CsAgFeF6 (Pnma): theory against experiment

Volume: calculated: r²SCAN+U 16.31 Å³/atom | measured: 16.27 Å³/atom (diffraction)